{"formula": "Cd2HgTe3", "sg": "I-4m2", "case": "(001) biaxial strain, ε = -2.4%", "xc": "r2SCAN", "remark": "without LO-TO splitting", "top optical phonon [cm⁻¹]": 154}
{"formula": "In3Ga", "sg": "Cmmm", "case": "at 1 GPa", "xc": "PBEsol", "remark": "without LO-TO splitting", "top optical phonon [cm⁻¹]": 132}
{"formula": "Hf2NbY", "sg": "Pmm2", "xc": "PET-OMAD-S (machine-learned potential)", "remark": "without LO-TO splitting", "top optical phonon [cm⁻¹]": 160}
{"formula": "cubic lanthanum aluminium oxide", "sg": "Pm-3m", "case": "biaxially strained by +2% in the (001) plane, cell otherwise fixed", "xc": "revPBE+D3(BJ)", "remark": "without LO-TO splitting", "top optical phonon [cm⁻¹]": 672}
{"formula": "AlO7ScSi2", "sg": "C2", "xc": "PBE", "remark": "without LO-TO splitting", "top optical phonon [cm⁻¹]": 1047}
{"formula": "AgAl2Co", "sg": "P4/mmm", "case": "(001) biaxial strain, ε = -3.6%", "xc": "PBEsol", "remark": "without LO-TO splitting", "top optical phonon [cm⁻¹]": 331}
{"formula": "ordered Ga0.5Al0.5Sb", "sg": "P3m1", "case": "biaxially strained by -4.5% in the (11-20) plane, cell otherwise fixed", "xc": "PET-OMat-S (machine-learned potential)", "remark": "without LO-TO splitting", "top optical phonon [cm⁻¹]": 344}
{"formula": "cubic strontium tin oxide", "xc": "rev-vdW-DF2", "remark": "without LO-TO splitting", "top optical phonon [cm⁻¹]": 632}
{"formula": "rock-salt TiN", "sg": "Fm-3m", "case": "+0.75% uniaxial strain along [110]", "xc": "GFN1-xTB (tight binding)", "remark": "without LO-TO splitting", "top optical phonon [cm⁻¹]": 294}
{"formula": "Ge2SSe", "sg": "R-3m", "case": "at 2 GPa", "xc": "PBE", "remark": "without LO-TO splitting", "top optical phonon [cm⁻¹]": 200}
{"formula": "HgMoTa2", "sg": "Fm-3m", "xc": "PET-OMat-S (machine-learned potential)", "remark": "without LO-TO splitting", "top optical phonon [cm⁻¹]": 177}
{"formula": "O6PbSc2Zr", "sg": "P21/c", "xc": "MACE-MPA-0 (machine-learned potential)", "remark": "without LO-TO splitting", "top optical phonon [cm⁻¹]": 716}
{"formula": "indium(II) telluride", "case": "sheet, keeping the InSe lattice", "xc": "PET-OMAD-S+D3(BJ) (machine-learned potential)", "remark": "without LO-TO splitting", "top optical phonon [cm⁻¹]": 229}
{"formula": "ordered Mg0.25Zn0.75O", "sg": "P-4m2", "case": "uniaxially strained by +4.5% along [110]", "xc": "PBEsol", "remark": "without LO-TO splitting", "top optical phonon [cm⁻¹]": 578}
{"formula": "indium oxide bromide", "sg": "Pmmn", "case": "uniaxially strained by +1.5% along [010]", "xc": "PET-OMat-S+D3(BJ) (machine-learned potential)", "remark": "without LO-TO splitting", "top optical phonon [cm⁻¹]": 580}
{"formula": "rutile MgF2", "sg": "P42/mnm", "case": "-1.5% uniaxial strain along [100]", "measured": "unstrained MgF2 (rutile, P42/mnm): highest zone-centre phonon = 511.2 cm⁻¹ (single crystal, 300 K, Raman spectroscopy)", "xc": "PBEsol", "remark": "without LO-TO splitting", "top optical phonon [cm⁻¹]": 510}
{"formula": "ordered Sc0.8Al0.2N", "sg": "C2/m", "xc": "PBEsol", "remark": "without LO-TO splitting", "top optical phonon [cm⁻¹]": 652}
{"formula": "CoFe2Ni2", "sg": "R-3m", "xc": "EAM (force field)", "remark": "without LO-TO splitting", "top optical phonon [cm⁻¹]": 290}
{"formula": "SSbScTe2", "case": "sheet", "xc": "SevenNet-l3i5+D3(BJ) (machine-learned potential)", "remark": "without LO-TO splitting", "top optical phonon [cm⁻¹]": 262}
{"formula": "Ru7Ni", "sg": "Im-3m", "xc": "GFN1-xTB (tight binding)", "remark": "without LO-TO splitting", "top optical phonon [cm⁻¹]": 128}
{"formula": "ordered YSc0.5Ga0.5N2", "sg": "P4mm", "case": "keeping the Y2ScInN4 lattice", "xc": "PBEsol", "remark": "without LO-TO splitting", "top optical phonon [cm⁻¹]": 650}
{"formula": "β-trisilicon tetranitride", "sg": "P63/m", "case": "(11-20) biaxial strain, ε = -0.8%", "measured": "unstrained Si3N4 (P63/m): highest zone-centre phonon = 1047 cm⁻¹ (Raman)", "xc": "PBEsol", "remark": "without LO-TO splitting", "top optical phonon [cm⁻¹]": 1054}
{"formula": "rhombohedral Al4C3", "sg": "R-3m", "measured": "highest zone-centre phonon = 864.4 cm⁻¹ (powder, Raman)", "xc": "PBEsol", "remark": "without LO-TO splitting", "top optical phonon [cm⁻¹]": 857}
{"formula": "Pb2TiSnO6", "sg": "P4mm", "xc": "MACE-MPA-0 (machine-learned potential)", "remark": "without LO-TO splitting", "top optical phonon [cm⁻¹]": 713}
{"formula": "ordered Cd0.2Zn0.8S0.6Se0.4", "sg": "R3m", "xc": "r2SCAN", "remark": "without LO-TO splitting", "top optical phonon [cm⁻¹]": 338}
{"formula": "ordered TiSi0.5Ge0.5", "sg": "C2/m", "case": "(001) biaxial strain, ε = +1%", "xc": "PBE", "remark": "without LO-TO splitting", "top optical phonon [cm⁻¹]": 328}
{"formula": "CsCl-type caesium auride", "xc": "PBE+SOC", "remark": "without LO-TO splitting", "top optical phonon [cm⁻¹]": 48}
{"formula": "B2CS", "sg": "P3m1", "xc": "rev-vdW-DF2", "remark": "without LO-TO splitting", "top optical phonon [cm⁻¹]": 973}
{"formula": "indium monoiodide", "case": "sheet, +1% in-plane uniaxial strain perpendicular to the shortest lattice vector, other dimensions fixed", "xc": "PBE", "remark": "without LO-TO splitting", "top optical phonon [cm⁻¹]": 102}
{"formula": "ordered GeS0.125Te0.875", "sg": "Pmmm", "xc": "PET-OMAD-S (machine-learned potential)", "remark": "without LO-TO splitting", "top optical phonon [cm⁻¹]": 172}
{"formula": "AlN", "sg": "F-43m", "measured": "AlN (F-43m): highest zone-centre phonon = 646 cm⁻¹ (film, infrared spectroscopic ellipsometry)", "xc": "PBE+D3", "remark": "without LO-TO splitting", "top optical phonon [cm⁻¹]": 650}
{"formula": "low quartz (silicon(IV) oxide)", "case": "10 GPa", "measured": "SiO2 (P3221) at ambient pressure: highest zone-centre phonon = 1157 cm⁻¹ (1.5 K, infrared reflectivity fit)", "xc": "PBE", "remark": "without LO-TO splitting", "top optical phonon [cm⁻¹]": 1117}